Task: estimate the DFT-PBEsol result for GdYIr3Ga (R3m).
Answer: calculated E_gap 0.0 eV

Q: What does DFT-HSE06 give for Pb2SSe (C2/m) (-3% biaxial strain in the (001) plane, other dimensions held)?
A: The calculated E_gap is 0.4 eV.
In experiments on unstrained PbS0.5Se0.5 (alloy, Fm-3m), the band gap is 0.33 eV (300 K).